{"formula": "TiSiC2", "sg": "P-4m2", "case": "pressurized to 10 GPa", "xc": "TPSSh", "calculated min. direct gap [eV]": 1.204}
{"formula": "Sr3GeN3", "sg": "R-3", "xc": "HSE06 hybrid DFT", "calculated min. direct gap [eV]": 1.190, "directionally averaged hole effective mass (harmonic mean) [m0]": 0.890}
{"formula": "AcInSe2", "sg": "P21/m", "case": "on the lattice of AcInTe2", "xc": "HSE06 hybrid DFT", "calculated min. direct gap [eV]": 2.061}
{"formula": "Pb5Sn3Se8", "sg": "R-3m", "xc": "HSE06 hybrid DFT", "calculated min. direct gap [eV]": 0.223}
{"formula": "BaSeBr", "sg": "Immm", "case": "-3% strain applied along the [010] axis", "xc": "B3PW91", "calculated min. direct gap [eV]": 3.157}
{"formula": "LT-TiPtGe", "case": "pressurized to 12 GPa", "xc": "HSE06 hybrid DFT", "calculated min. direct gap [eV]": 2.732}
{"formula": "NaCd2InSe3S", "sg": "Cm", "case": "at the lattice parameters of NaCd2GaSe3S", "xc": "r²SCANh", "calculated min. direct gap [eV]": 2.156}
{"formula": "perovskite KTO", "case": "strained +5.4% in shear between [001] and [110]", "experiment": "unstrained KTaO3 (Pm-3m): smallest direct gap = 4.35 eV (single crystal, spectroscopic ellipsometry)", "xc": "DD-RSH-CAM", "calculated min. direct gap [eV]": 5.086}